DFT results

O5 Sb1 V1 [Cc] by r2SCANh -> V/N 13.8 A^3/atom
CaNiP2O7 [P-1] by r2SCAN+U -> bulk elastic modulus 87 GPa
Mo2TeSe3 [P3m1] by r2SCAN+rVV10, from the elastic constants -> polycrystalline P-wave velocity VP 3.63 km s⁻¹, shear-wave speed in the polycrystal 2.19 km s⁻¹, ΘD (elastic) 236 K
Te3 Tl2 [C2/c] by DFT (r2SCAN) -> E_f -0.23 eV per atom [observed: formation enthalpy -90.2 kJ/mol, or -0.187 eV per atom (at 298 K, by electromotive force measurements)]
Ba1 Ge2 Mg2 [I4/mmm] by DFT (r2SCAN) -> intraband plasma energy at the r2SCAN level 1.93 eV, r2SCAN square-wire resistivity ρ (w = 8 nm, T = 300 K) 122.6 μΩ cm, phonon-limited resistivity at 77 K from the Ziman formula (r2SCAN) 11.80 μΩ cm, τ_Drude (300 K, r2SCAN) 20.3 fs, r2SCAN phonon-limited TCR at 300 K 0.354 % per K, ρ_max/ρ_min over crystal directions 1.11
As4 Be2 Ge1 Si1 [I-4] by DFT (r2SCAN) -> net spin moment 0.00 Bohr magnetons per atom
Ba4Ta2O9 [P321], temperature: 300 by DFT (r2SCAN) -> lattice thermal conductivity along the most conductive direction at 300 K (BTE, r2SCAN) 1.49 W/(m·K), κL (avg., isotopically pure, 300 K, r2SCAN-BTE) 1.41 W/(m·K), fractional four-phonon contribution to the inverse lifetime of heat-carrying phonons at 300 K from Boltzmann transport theory at the r2SCAN level 10.5 %, cutoff MFP giving half of the total lattice thermal conductivity at 300 K by the BTE with the r2SCAN meta-GGA 25.6 nm, BTE-calculated LTC along the a axis at 300 K using r2SCAN 1.36 W/(m·K), b-axis lattice thermal conductivity at 300 K from the Boltzmann transport equation with r2SCAN 1.36 W/(m·K)
(10-11) ternary skutterudite Ge3Ir2Se3 surface, alt. termination by DFT (r2SCAN) (remark: may be polar) -> surface energy σ 1.00 J/m2
Zn2Fe3GaO8 [R-3m] by HSE06, on the structure from r2SCAN+U, of the electrons alone, at long wavelengths -> optical index n 2.112, Δn 0.036
Ba1 K3 Nb4 O12 [Im-3m] by r2SCAN+rVV10 -> net spin moment 0.00 Bohr magnetons per atom
Cl1 Fe1 O1 [Pmmn] by r2SCAN+U+rVV10 -> E_f -1.42 eV per atom [observed: formation enthalpy -411 kJ/mol (powder, 298.15 K, HCl solution calorimetry)]
N2 Ta1 Zr3 [R-3m] by DFT (r2SCAN) -> second-largest principal plasma energy ħω_p as a fraction of the largest 0.90, flat-surface solar absorptance 40 %, luminous transmittance in daylight (10 nm film) 28 %, plasmonic figure of merit −ε′/ε″ at 633 nm 0.12, reflectance R at λ = 633 nm 54 %, reflectance difference between polarizations at 633 nm 10 points